stannite-type Cu2HgGeS4, vanadium on the mercury site, substitution level 1/5
functional: MACE-MPA-0 (machine-learned potential)
substitution energy E_sub: -0.9 eV

HfSe3, neutral V_Hf defect in a sheet, calculated in a cell of 32 atoms
functional: DFT-PBEsol
E_vac − EF: 5.3 eV

Rh6CuAl5 (space group Cmmm)
functional: DFT-r2SCAN
a-axis length: 4.197 Å
cell length b: 12.60 Å
unit-cell edge length c: 5.942 Å
calculated density: 8.626 g cm⁻³
average nearest-neighbor distance: 2.552 Å
shortest interatomic distance: 2.547 Å

Hf5TaRu6 (space group Immm), (001) surface, 13.6 Å film
functional: DFT-PBEsol
E_vac − EF: 4.4 eV

Ag2Zn5Al (space group I4/mmm), neutral V_Zn defect (next to 4 Ag and 8 Zn), 32-atom simulation cell, with respect to the elemental phases
functional: PET-OMAD-S (machine-learned potential)
formation enthalpy: 0.5 eV

Ru2NiAg (space group Cmmm), In_Ru defect, substitution level 1/18
functional: DFT-HSE06
remark: doubtful: the cells may differ in a second way, such as a distortion that only some of them made, so their differences needn't come from the stated change
substitution energy E_sub: -1.9 eV

β-TeO3
functional: rSCAN
theoretical widest gap in the density of states around EF: 1.868 eV
theoretical gap between the highest occupied and lowest unoccupied levels: 1.868 eV
expt.: band gap 3.25 eV (VF3-type rhombohedral (phase I, beta-TeO3), powder)

(11-20) AlB3N4 surface (space group R3m), slab thickness = 5.4 Å
functional: DFT-PBEsol
surface energy per unit area: 0.7 J/m^2

ordered In0.25Ga0.25Al0.5N (space group I-42m)
functional: DFT-r2SCAN
a-axis length: 4.564 Å
unit-cell edge length c: 9.057 Å

(100) RuAl2 surface (space group Fddd), slab thickness = 10.6 Å
functional: HLE16
E_vac − EF: 5.2 eV

TlBi2Cl7 (space group P-1), neutral V_Cl defect (site 5 of 7), 40-atom simulation cell, with respect to the elemental phases
functional: DFT (LDA)
remark: doubtful: it includes the strain energy of another functional's geometry
formation enthalpy: 3.5 eV

GaAl5P4As2 (space group Cm), Ge_P defect (site 4 of 4), substitution level 1/12
functional: DFT-r2SCAN
remark: doubtful
total magnetization of the cell: 0.499 μ_B
largest atomic spin magnetic moment: 0.099 μ_B

(100) In2BSb3 surface (space group I-4m2), slab thickness = 4.2 Å
functional: DFT-PBEsol
remark: doubtful: the gap is so narrow that the bands may be crossed or inverted
theoretical minimum direct band gap: 0.034 eV

(100) Na2MgSnSe4 surface (space group I-4), slab thickness = 17.2 Å
functional: DFT-PBEsol
ionization potential: 5.9 eV

orthorhombic CaZrO3 (space group Pnma)
functional: MS-B86bl
theoretical widest gap in the density of states around EF: 4.356 eV
theoretical gap between the highest occupied and lowest unoccupied levels: 4.356 eV

(10-11) WB2 surface (space group R-3m), slab thickness = 12.3 Å
functional: DFT-r2SCAN
average nearest-neighbor distance: 1.914 Å
film thickness measured between the outermost atomic centers: 10.45 Å
shortest interatomic distance: 1.682 Å

(100) GdCoSi3 surface (space group I4mm), slab thickness = 8.1 Å
functional: DFT-HSE06
theoretical bandgap: 0.0 eV

MgAl3Sc2Cd2 (space group Immm)
functional: PET-OMAD-S (machine-learned potential)
Debye temperature (elastic): 331.8 K

Ti3NiGe2Si2 (space group Pm), Mo_Ti defect (6-fold site), substitution level 1/12
functional: HISS
near-Fermi-level density of states (DOS, window half-width ≈ 0.4 eV): 0.352 states/eV per atom

CaAl2Se4 (space group Cccm), Si_Al defect, substitution level 1/12
functional: DFT-r2SCAN
substitution energy E_sub: 3.0 eV

(001) YNi4Sn6 surface (space group I-42m), slab thickness = 13.9 Å
functional: DFT-PBEsol
theoretical bandgap: 0.0 eV

ordered Rb1.5Na0.5WO4 (space group P-3m1), Cl_O defect (2-fold site), substitution level 1/24
functional: DFT-PBEsol
total magnetization of the cell: 1 μ_B

Rh7Ni (space group Immm)
functional: DFT-PBEsol
near-Fermi-level density of states (DOS, window half-width ≈ 0.4 eV): 1.449 states/eV per atom
spin polarization around the Fermi energy: -1.09 %
largest atomic spin magnetic moment: 0.794 μ_B

LaMnSbO6 (space group P312)
functional: DFT-HSE06
electron effective mass m*: 1.83 m0